DFT results

| formula | symmetry | case | theory | remark | result | observed |
|---|---|---|---|---|---|---|
| tetragonal ordered Hf0.25Zr0.75O2 | I-42m | neutral oxygen monovacancy (next to 1 Hf and 1 Zr), 24 atoms per supercell | PBE | - | largest shift of a host atom 0.249 Å | - |
| (11-20)-oriented rhombohedral CaTlScN2 surface | R3m | 3.4 Å thick film | PBE | - | electron affinity 2.05 eV | - |
| PbSnS2 | R-3m | (10-10) surface, 8.3 Å film | LDA | - | electron affinity 4.42 eV | - |
| (1 1 0)-oriented L21 NbNi2Al surface | - | 4.2 Å thick film | r2SCAN | - | work function 4.54 eV | - |
| orthorhombic Ag2Cd | Immm | - | optB88-vdW | - | density of states within about 0.2 eV of the Fermi level 0.299 states/eV per atom; mean Fermi velocity 13.12 10⁵ m/s | - |
| (1 0 0)-oriented orthorhombic ordered PdGe0.5Si0.5 surface | Pmma | 4.9 Å thick film | PET-OMat-S (machine-learned potential) | - | surface energy 0.54 J/m2 | - |
| (1 1 0)-oriented tetragonal Mo2Cr surface | I4/mmm | 10.9 Å thick film | rVV10 | doubtful | density of states within about 0.2 eV of the Fermi level 0.899 states/eV per atom | - |
| (0 0 1)-oriented S-MgCuAl2 surface | - | 7.1 Å thick film | PBE+D3(BJ) | - | work function 4.16 eV | - |
| monoclinic Cd2ZnSSe2 | Cm | substitutional copper impurity at the zinc site (next to 1 S and 3 Se), doped with 16.7% copper | PBEsol | doubtful | net spin moment of the cell 0.499 μB; largest spin moment on one atom 0.159 μB | - |
| trigonal LaYO3 | P3m1 | neutral yttrium on the lanthanum site, 30-atom supercell, elemental reference states | PBEsol | doubtful: it includes the strain energy of another functional's geometry | formation energy -0.15 eV | - |
| monoclinic CdSnO3 | C2/m | - | HSE06@PBE | - | computed smallest direct gap 2.072 eV | CdSnO3 (Pnma): optical gap 3.0 eV (at an unstated temperature) |
| (0 0 1)-oriented α-cristobalite SiO2 surface | - | 6.9 Å thick film | LDA | - | electron affinity 4.65 eV | SiO2 (amorphous): electron affinity 0.9 eV (298 K) |
| hexagonal ordered Mo0.5W0.5N | P-6m2 | substitutional tin impurity at the molybdenum site (site 1 of 2), doped with 16.7% tin | r2SCAN | - | density of states within about 0.4 eV of the Fermi level 0.466 states/eV per atom | - |
| As2Se3 | - | 2D sheet | PBEsol | - | ionization potential 5.13 eV | - |
| monoclinic FeCoSi2 | P21 | - | PBEsol | - | volume 10.8 Å³/atom | - |
| monoclinic Sb4SSe2Te3 | Cm | 2D sheet, layer count 1 | PET-MAD-S 1.6+D3(BJ) (machine-learned potential) | - | formation energy -0.17 eV/atom | - |
| (10-10)-oriented CdI2-type RhTe2 surface | - | 10.2 Å thick film | PBE | doubtful: it includes the strain energy of another functional's geometry | surface energy 0.64 J/m2 | - |
| tetragonal ordered AlSb0.5As0.5 | P-4m2 | - | HSE06@PBE | - | computed widest gap near the Fermi level 1.318 eV; computed gap between filled and empty levels 1.318 eV | - |
| (10-10)-oriented hcp Ni surface | P63/mmc | 8.5 Å thick film | PBEsol | - | density of states within about 0.2 eV of the Fermi level 1.808 states/eV per atom; spin polarisation near the Fermi level -80.39 %; largest spin moment on one atom 0.678 μB | - |
| (1 1 0)-oriented tetragonal Ti3NbN4 surface | P4/mmm | 10.8 Å thick film | PBE | - | work function 2.99 eV | - |
| Ta2O5 | Cmmm | (010) surface, 12.9 Å film | LDA | - | surface energy 0.90 J/m2 | - |
| (10-10)-oriented trigonal TaMoN2 surface | P-3m1 | 9.9 Å thick film | PBEsol | - | mean distance to the nearest neighbour 2.129 Å; distance between the film's outermost nuclei 8.717 Å; shortest distance between two atoms 2.089 Å | - |
| trigonal InAlSbAs | P3m1 | substitutional cadmium impurity at the indium site (next to 3 As and 1 Sb), substituted fraction x = 1/9 | PET-OMAD-S (machine-learned potential) | - | substitution energy 0.35 eV | - |
| (1 1 1)-oriented cubic Ag3Zn surface | Pm-3m | 9.2 Å thick film | PET-MAD-S 1.6 (machine-learned potential) | - | surface energy 0.89 J/m2 | - |
| tetragonal TiVO4 | P-421m | - | PBEsol | - | density of states within about 0.4 eV of the Fermi level 0.393 states/eV per atom; spin polarisation near the Fermi level 80.89 %; shear modulus (Hill average) 102.9 GPa; Young's modulus (Hill average) 269.4 GPa; elastic constant C11 296.7 GPa; elastic constant C12 213.0 GPa | - |
| (11-20)-oriented rhombohedral TiTaRu4Al2 surface | R-3m | 6.4 Å thick film | r2SCAN | - | work function 4.57 eV | - |
| Mg2ZnCl6 | C2/m | sheet, 1 layer | r²SCAN+D3(BJ) | - | electron affinity 2.65 eV | - |
| (0 1 0)-oriented orthorhombic TiPdSi2 surface | Pmc21 | 9.5 Å thick film | LDA | - | work function 4.73 eV | - |
| Sr3LaSi8 | R32 | Ga substituting for Si (site 1 of 2), 1 in 16 | r²SCAN+SOC | doubtful: it includes the strain energy of another functional's geometry | substitution energy -0.40 eV | - |
| trigonal Sn2CuAu | P-3m1 | - | PBE | - | density 9.618 g/cm³; mean distance to the nearest neighbour 2.718 Å; mean distance from Cu to its 8 nearest neighbours 2.746 Å; mean distance from Au to its 8 nearest neighbours 2.828 Å | - |
| tetragonal CaNi2As2 | I4/mmm | - | PBE | - | density of states within about 0.2 eV of the Fermi level 0.517 states/eV per atom | - |
| Ti2IrNiSi2 | Pmn21 | (100) surface, 5.6 Å film | r2SCAN | - | mean distance to the nearest neighbour 2.380 Å; distance between the film's outermost nuclei 4.208 Å; shortest distance between two atoms 2.186 Å | - |